Relaxed structures from a DFT study of CdTe (F-43m) with Cl on 1.56% of the Te sites (2.3×10²⁰ cm⁻³); periodic array of neutral dopants, at the undoped r2SCAN+rVV10 lattice

They can include metastable forms, forms that only their symmetry keeps from distorting, and reference structures, such as a clean host or a free molecule. Many lattices were held, and may come from another functional.

A doped cell (64 Cd, 1 Cl and 63 Te atoms), relaxed in r2SCAN on the undoped crystal's lattice:
128
Lattice="0 13.0339 13.0339 13.0339 0 13.0339 13.0339 13.0339 0" pbc="T T T"
Cd 3.259 3.259 0.031
Cd 6.518 6.518 0.001
Cd 9.775 9.775 0.001
Cd 13.034 13.034 0.031
Te 1.629 1.629 1.643
Te 4.892 4.892 1.634
Te 8.146 8.146 1.629
Te 11.401 11.401 1.634
Cd 9.775 6.518 3.258
Cd 6.518 9.775 3.258
Te 4.888 1.631 4.888
Te 1.631 4.888 4.888
Te 8.141 4.892 4.884
Te 4.892 8.141 4.884
Te 11.401 8.151 4.884
Te 8.151 11.401 4.884
Te 14.661 11.405 4.888
Te 11.405 14.661 4.888
Cd 9.744 3.259 6.517
Cd 6.52 6.52 6.524
Cd 13.034 6.548 6.517
Cd 3.259 9.744 6.517
Cd 9.773 9.773 6.524
Cd 6.548 13.034 6.517
Cd 13.035 13.035 6.518
Cd 16.291 16.291 6.518
Te 8.132 1.629 8.146
Te 4.888 4.888 8.144
Te 11.428 4.864 8.121
Te 1.629 8.132 8.146
Te 14.663 8.16 8.146
Te 4.864 11.428 8.121
Te 11.405 11.405 8.144
Te 17.922 11.405 8.148
Te 8.16 14.663 8.146
Te 14.663 14.663 8.146
Te 11.405 17.922 8.148
Te 8.146 8.146 8.155
Cd 13.016 3.276 9.793
Cd 9.789 6.503 9.77
Cd 16.292 6.548 9.775
Cd 6.503 9.789 9.77
Cd 13.027 9.782 9.782
Cd 3.276 13.016 9.793
Cd 9.782 13.027 9.782
Cd 16.291 13.035 9.774
Cd 22.778 13.034 9.775
Cd 6.548 16.292 9.775
Cd 13.035 16.291 9.774
Cd 19.544 16.299 9.782
Cd 16.299 19.544 9.782
Cd 13.034 22.778 9.775
Te 11.428 1.604 11.381
Te 8.151 4.887 11.404
Te 14.688 4.864 11.381
Te 11.406 8.141 11.404
Te 4.887 8.151 11.404
Te 17.925 8.151 11.408
Te 1.604 11.428 11.381
Te 8.141 11.406 11.404
Te 14.665 11.405 11.405
Te 21.175 11.401 11.408
Te 4.864 14.688 11.381
Te 11.405 14.665 11.405
Te 17.922 14.661 11.405
Te 8.151 17.925 11.408
Te 14.661 17.922 11.405
Te 11.401 21.175 11.408
Cd 9.789 3.253 13.02
Cd 6.518 6.518 13.035
Cd 13.039 6.503 13.02
Cd 3.253 9.789 13.02
Cd 9.774 9.774 13.035
Cd 16.285 9.773 13.037
Cd 6.503 13.039 13.02
Cd 13.027 13.027 13.027
Cd 19.554 13.041 13.037
Cd 9.773 16.285 13.037
Cd 16.299 16.299 13.027
Cd 13.041 19.554 13.037
Te 14.663 14.663 14.649
Te 11.406 4.887 14.658
Te 8.146 8.146 14.663
Te 14.654 8.146 14.663
Te 4.887 11.406 14.658
Te 11.406 11.406 14.668
Te 17.925 11.401 14.658
Te 8.146 14.654 14.663
Te 21.18 14.672 14.663
Te 11.401 17.925 14.658
Te 17.921 17.921 14.668
Te 14.672 21.18 14.663
Cd 9.774 6.518 16.291
Cd 16.285 6.52 16.29
Cd 6.518 9.774 16.291
Cd 13.039 9.789 16.306
Cd 9.789 13.039 16.306
Cd 16.292 13.034 16.261
Cd 22.806 13.041 16.29
Cd 6.52 16.285 16.29
Cd 13.034 16.292 16.261
Cd 19.537 16.287 16.306
Cd 26.061 16.299 16.299
Cd 16.287 19.537 16.306
Cd 13.041 22.806 16.29
Cd 16.299 26.061 16.299
Te 11.406 8.151 17.923
Te 8.151 11.406 17.923
Te 14.688 11.428 17.945
Te 17.898 14.638 17.945
Te 11.428 14.688 17.945
Te 14.638 17.898 17.945
Te 21.175 17.921 17.923
Te 17.921 21.175 17.923
Cd 13.016 13.016 19.533
Cd 16.31 16.31 19.533
Cd 22.816 16.299 19.544
Cd 26.061 19.544 19.544
Cd 16.299 22.816 19.544
Cd 19.544 26.061 19.544
Cd 9.789 9.789 19.556
Cd 19.537 19.537 19.556
Te 11.428 11.428 21.205
Cl 14.663 14.663 21.18
Te 17.898 17.898 21.205
Te 21.18 21.18 21.171
Cd 22.806 19.554 22.802
Cd 19.554 22.806 22.802
